First-principles data

YScN2 (P4/mmm)
functional: optB86b-vdW
remark: without LO-TO splitting
top optical phonon: 526 cm-1

Cu2InScO4 (P-31m), +1.5% uniaxial strain along [0001]
functional: DFT-PBE
mean electron mass: 0.61 m_e

ordered Ga0.25Al0.75As0.75Sb0.25 (No. 44)
functional: DFT-HSE06
remark: doubtful: it includes the strain energy of another functional's geometry
energy relative to the R3m order: 2.447 meV/atom

Mn2Na11O9Tl3 (No. 143)
functional: PBE+U
net moment: 0.40 μB/atom

OSbTa (No. 14)
functional: DFT-PBEsol
density of states within about 0.4 eV of the Fermi level: 0.486 states/eV per atom

N3Ti2Zr (No. 164), on the lattice of ZrV2N3
functional: DFT-PBEsol
density of states within about 0.2 eV of the Fermi level: 0.331 states/eV per atom

NaO6Te2 (No. 227)
functional: DFT-r2SCAN
density of states within about 0.4 eV of the Fermi level: 0.062 states/eV per atom

α-tin(II) oxide (No. 129)
functional: PBE+D3(BJ)
lattice constant a: 3.838 Å
lattice constant c: 4.747 Å
density: 6.397 g/cm³
mean distance to the nearest neighbour: 2.243 Å
shortest distance from Sn to its first shell of neighbours: 2.243 Å
longest distance from Sn to its first shell of neighbours: 2.243 Å
expt.: a = 3.804, c = 4.826 Å (tetragonal PbO (B10) type), density = 6.4465 g/cm³ (273 K, specific gravity, calcined at 300 C)

HfO4Sn (No. 11)
functional: DFT-PBEsol
mean electron mass: 0.41 m_e

ordered Hf0.25Zr0.25Ti0.5O2 (No. 89)
functional: MACE-MPA-0 (machine-learned potential)
lowest optical phonon at the zone centre (negative if imaginary): 52.75 cm⁻¹

A15 trivanadium silicide (No. 223)
functional: MACE-MPA-0 (machine-learned potential)
volume: 12.7 Å³/atom
expt.: volume = 13.03 Å³/atom (diffraction)

orthorhombic perovskite zinc metagermanate
functional: SevenNet-0 (machine-learned potential)
energy relative to the R3c structure: 26.92 meV/atom

Ge4S7Se (P3m1)
functional: PET-MAD-S 1.6+D3(BJ) (machine-learned potential)
volume: 20.0 Å³/atom

LiPb2ReO6 (Fm-3m)
functional: DFT-PBE
elastic constant C44: 51.23 GPa
Poisson's ratio (Hill average): 0.329
longitudinal speed of sound in a polycrystal: 3.971 km/s
transverse speed of sound in a polycrystal: 2.007 km/s
elastic Debye temperature: 285.4 K

Au3In2Sn (C2/m)
functional: PET-OMAD-S (machine-learned potential)
volume: 20.8 Å³/atom

STeW (No. 160), -0.5% biaxial strain in the (0001) plane
functional: PET-OMat-S+D3(BJ) (machine-learned potential)
lowest optical phonon at the zone centre (negative if imaginary): 155.2 cm⁻¹

Bi2FeO6Ru (No. 12)
functional: DFT-PBEsol
net moment: 0.48 μB/atom

Pt2ScTi (No. 38)
functional: AM05
remark: doubtful: it includes the strain energy of another functional's geometry
energy of formation: -0.97 eV/atom

CoNiGeSi (P21), +3% uniaxial strain along [010]
functional: DFT-PBE
density of states within about 0.2 eV of the Fermi level: 0.469 states/eV per atom

SiO2 (silicon(IV) oxide) (No. 70)
functional: optB86b-vdW
theoretical band gap: 5.61 eV
expt.: SiO2 (phase not stated): band gap = 8.95 eV

Co3CuNi (No. 160), +0.8% uniaxial strain along [0001]
functional: DFT-PBEsol
lattice constant a: 2.449 Å
lattice constant c: 30.64 Å
density: 9.359 g/cm³
mean distance to the nearest neighbour: 2.435 Å
shortest distance from Cu to its first shell of neighbours: 2.449 Å
longest distance from Cu to its first shell of neighbours: 2.544 Å

ordered AlP0.2As0.8 (No. 82), -3% biaxial strain in the (001) plane
functional: DFT-PBEsol
remark: without LO-TO splitting
top optical phonon: 427 cm-1

Ge2BiSb3Te8 (C222)
functional: PET-MAD-S 1.6 (machine-learned potential)
lowest optical phonon at the zone centre (negative if imaginary): -118.6 cm⁻¹

rock-salt scandium(III) nitride (No. 225)
functional: DFT-PBE
density: 4.267 g/cm³
mean distance to the nearest neighbour: 2.255 Å
lattice constant a: 4.511 Å
mean distance from the Sc site to its 6 nearest neighbours: 2.255 Å
expt.: density = 4.21 g/cm³ (cubic, theoretical density), a = 4.496 Å (NaCl type, 298 K)

MnFeNi6 (P4/mmm)
functional: PET-OMat-S (machine-learned potential)
bulk modulus: 170 GPa

GeHgSc (No. 216)
functional: DFT-PBE
energy of formation: -0.11 eV/atom

ilmenite-type lithium metaniobate
functional: DFT-PBE
density: 4.291 g/cm³
mean distance to the nearest neighbour: 1.947 Å
lattice constant a: 5.242 Å
lattice constant c: 14.43 Å
shortest distance from Nb to another atom: 1.893 Å
expt.: a = 5.212, c = 14.356 Å (powder, Powder X-ray Rietveld refinement); LiNbO3 (trigonal 3m, R3c): density = 4.64 g/cm³ (single crystal)

AlB5As6 (Amm2)
functional: DFT (LDA)
remark: doubtful
density of states within about 0.4 eV of the Fermi level: 0.062 states/eV per atom

HfV2TiSi8 (Cm)
functional: DFT-r2SCAN
lattice constant a: 13.56 Å
lattice constant b: 3.507 Å
lattice constant c: 7.092 Å
density: 5.444 g/cm³
mean distance to the nearest neighbour: 2.471 Å
β of the conventional cell: 90.00 °

MgCdSn2O6 (R3), -0.5% biaxial strain in the (0001) plane
functional: SevenNet-0+D3(BJ) (machine-learned potential)
volume: 12.3 Å³/atom

K2Te3 (dipotassium tritelluride) (No. 62), +3.6% shear strain between [010] and [001]
functional: DFT-PBEsol
mean distance to the nearest neighbour: 3.094 Å
shortest distance from K to its first shell of neighbours: 3.453 Å
longest distance from K to its first shell of neighbours: 3.979 Å

In3Ni2 (No. 164), +1% biaxial strain in the (11-20) plane
functional: DFT (LDA)
remark: doubtful
energy relative to the unstrained cell: 1.975 meV/atom